[DFT (LDA)] ordered Cd0.25Zn0.75Se (Pmm2), V_Se^{×} center (next to 1 Cd and 3 Zn), cell size N_atoms = 32: calculated largest E_g near the Fermi energy = 1.328 eV, calculated HOMO-LUMO energy gap ΔE_HL = 1.328 eV [measured: Cd0.25Zn0.75Se (alloy, F-43m): band gap 2.46 eV (film, 15 K, photoluminescence)]
[PBEsol+DMFT] Cr7Ge (P4/mmm), intermediate pair configuration: largest local d moment surviving at long times in the paramagnet = 0.342 Bohr magnetons, largest instantaneous d-electron local moment = 1.995 Bohr magnetons
[HISS] CoPtNi2Al4 (I4/mmm), Si substituting for Al, 1 in 16: electronic density of states near the Fermi level (within about 0.4 eV) = 0.148 states/eV per atom, spin polarization around the Fermi energy = 21.39 %, net spin magnetization integrated over the cell = 8.67 Bohr magnetons, highest spin moment of any atom = 1.671 Bohr magnetons
[optB88-vdW] D022 TaPd3 (I4/mmm), Re_Pd center (site 1 of 2), substitution level 1/27 (remark: doubtful: it includes the strain energy of another functional's geometry): substitution energy E_sub = 1.44 eV
[DFT-PBEsol] ordered Ta0.1875Nb0.8125 (Amm2): electronic density of states near the Fermi level (within about 0.4 eV) = 1.403 states/eV per atom
[DFT-PBEsol] PtSnSe (100) (Pca2_1), thickness t = 12.5 Å: average nearest-neighbor distance = 2.531 Å, film thickness (nucleus to nucleus) = 10.99 Å, minimum distance between any two atoms = 2.443 Å
[mTASK] Hf3SnO8 (P2), Bi_Hf center (site 1 of 3), substitution level 1/6: calculated largest E_g near the Fermi energy = 3.009 eV, calculated HOMO-LUMO energy gap ΔE_HL = 0.344 eV
[r²SCAN+SOC] Ag4Cu3 (R-3m), V_Cu^{×} center (next to 3 Ag and 9 Cu), cell size N_atoms = 28: electronic density of states near the Fermi level (within about 0.4 eV) = 0.272 states/eV per atom
[SevenNet-0 (machine-learned potential)] TaRhCoZn (F-43m), Ta_Co^{×} center, pure-element reservoirs, 32-atom supercell: defect formation energy = 0.72 eV
[DFT-r2SCAN] ordered PbS0.375Se0.375Te0.25 (Pm), V_Se^{×} center (site 1 of 3), cell size N_atoms = 32 (remark: doubtful: the cells may differ in a second way, such as a distortion that only some of them made, so their differences needn't come from the stated change): avg. 1NN radial relaxation around the defect (+ outward, − inward) = -0.106 Å, displacement d_max of the most displaced host atom = 0.274 Å
[DFT (LDA)] CeCu2Si2 (100) (I4/mmm), thickness t = 4.0 Å: electronic density of states near the Fermi level (within about 0.2 eV) = 3.504 states/eV per atom
[DFT-r2SCAN] LiPdH (P4/mmm), V_H^{×} center, cell size N_atoms = 48: electronic density of states near the Fermi level (within about 0.4 eV) = 0.131 states/eV per atom